Crystal; Space group; Method; E_form [eV atom⁻¹]; experiment
AuBe5-type ZrNi5; #216; DFT (r2SCAN); -0.30; formation enthalpy = -0.3625 eV/atom (powder, calorimetry)